DFT results

Task: estimate the PBEsol result for IrNiGe in Pmn21.
Answer: volume 13.0 Å³/atom

Task: estimate the PBEsol result for cubic cadmium titanium oxide.
Answer: volume 11.3 Å³/atom
Experiment gives it a volume of 10.55 Å³/atom (diffraction).

Q: What does GFN1-xTB (tight binding) give for Sn4Ge3Si3 in Imm2 (-1.5% uniaxial strain along [001])?
A: The volume is 26.7 Å³/atom.

Task: estimate the PBE result for TaMoN2 in P3m1.
Answer: volume 12.7 Å³/atom

Q: What does PBEsol give for VNbO<sub>4</sub> in Cmmm (under uniaxial strain of -2.4% in the [100] direction)?
A: The volume is 10.6 Å³/atom.

Task: estimate the PBE result for tantala (Ta<sub>2</sub>O<sub>5</sub>) in I4/mmm (under an applied pressure of 5 GPa).
Answer: volume 18.4 Å³/atom
Experiment gives Ta2O5 (Pmmm) at ambient pressure a volume of 12.73 Å³/atom (diffraction).

Task: estimate the PET-OMat-S (machine-learned potential) result for ordered Hf<sub>0.75</sub>Zr<sub>0.25</sub>O<sub>2</sub> in Amm2.
Answer: volume 11.3 Å³/atom

Task: estimate the bond-order (force field) result for ordered CdSe<sub>0.5</sub>Te<sub>0.5</sub> in R3m (-2.4% equibiaxial strain in (0001)).
Answer: volume 29.8 Å³/atom

Q: What does MACE-MPA-0 (machine-learned potential) give for ZrTaC<sub>2</sub> in Fd-3m?
A: The volume is 12.0 Å³/atom.

Q: What does PBEsol give for LiLaMo<sub>2</sub>O<sub>8</sub> in I-4 (under an applied pressure of 2 GPa)?
A: The volume is 12.7 Å³/atom.

Q: What does PET-OMAD-S (machine-learned potential) give for w-BN in P63mc (+3% uniaxial strain along [11-20])?
A: The volume is 6.0 Å³/atom.
Experimentally, unstrained BN (F-43m) has a volume of 5.91 Å³/atom (diffraction).

Q: What does r2SCAN give for BeZnSe2 in P3m1?
A: The volume is 19.9 Å³/atom.

Task: estimate the SCC-DFTB (tight binding) result for Ag in Fm-3m.
Answer: volume 19.3 Å³/atom
Measurements on it find a volume of 17.06 Å³/atom (diffraction).

Task: estimate the PBEsol result for ordered Ta<sub>0.5</sub>Nb<sub>0.5</sub>C in P-6m2 (under an applied pressure of 5 GPa).
Answer: volume 12.7 Å³/atom

Q: What does SevenNet-l3i5 (machine-learned potential) give for NbAs in I41md?
A: The volume is 17.8 Å³/atom.
Measurements on NbAs (I41md) find a volume of 17.39 Å³/atom (diffraction).

Q: What does r2SCAN give for Sr<sub>2</sub>BiNbO<sub>6</sub> in P4/mmm?
A: The volume is 15.2 Å³/atom.

Q: What does PET-OMat-S (machine-learned potential) give for HfTi3O8 in Cmmm (-0.75% uniaxial strain along [010])?
A: The volume is 11.1 Å³/atom.

Task: estimate the PBEsol result for SnSi<sub>2</sub> in I4/mmm.
Answer: volume 18.7 Å³/atom

Q: What does r2SCAN give for Zn<sub>3</sub>Bi<sub>2</sub> in Pn-3m?
A: The volume is 27.3 Å³/atom.

Task: estimate the GFN1-xTB (tight binding) result for wurtzite AlP in P63mc (+1% biaxial strain in the (0001) plane).
Answer: volume 21.8 Å³/atom

Task: estimate the MACE-MPA-0 (machine-learned potential) result for In<sub>2</sub>Ga<sub>2</sub>SbBi<sub>3</sub> in Pm (-1.2% equibiaxial strain in (001)).
Answer: volume 29.4 Å³/atom

Task: estimate the rSCAN result for alpha-germanium monotelluride in R3m.
Answer: volume 27.9 Å³/atom
In experiments on GeTe (Fm-3m), the volume is 26.81 Å³/atom (diffraction).

Task: estimate the PBE result for TiTa in Cmmm.
Answer: volume 17.7 Å³/atom

Q: What does PET-OMat-S (machine-learned potential) give for ordered NiPdGe<sub>0.5</sub>Si<sub>1.5</sub> in Pm?
A: The volume is 14.0 Å³/atom.

Task: estimate the PBE+D2 result for antiperovskite Sr<sub>3</sub>SnO in Pm-3m.
Answer: volume 26.0 Å³/atom

Q: What does PBEsol give for Y<sub>3</sub>AlO<sub>6</sub> in Cm (+2.4% equibiaxial strain in (001))?
A: The volume is 14.3 Å³/atom.

Task: estimate the PBEsol result for ordered CdS<sub>0.75</sub>Se<sub>0.25</sub> in Pm.
Answer: volume 25.6 Å³/atom

Q: What does RPBE+D3 give for rock-salt rubidium fluoride in Fm-3m (-1% equibiaxial strain in (110))?
A: The volume is 25.2 Å³/atom.
Experiment gives unstrained RbF (Fm-3m) a volume of 22.43 Å³/atom (diffraction).

Q: What does PET-OMAD-S (machine-learned potential) give for Ta<sub>2</sub>NbW<sub>3</sub> in Cmmm?
A: The volume is 16.5 Å³/atom.

Task: estimate the LDA result for ordered Al<sub>0.5</sub>Ga<sub>0.5</sub>Sb in P3m1.
Answer: volume 28.5 Å³/atom

Task: estimate the r²SCAN+D3(BJ) result for water (H<sub>2</sub>O) in C222<sub>1</sub>.
Answer: volume 8.3 Å³/atom
When H2O (C2221) is measured, the volume is 8.13 Å³/atom (diffraction).

Q: What does PBE give for InLi3O2 in Cmme?
A: The volume is 14.9 Å³/atom.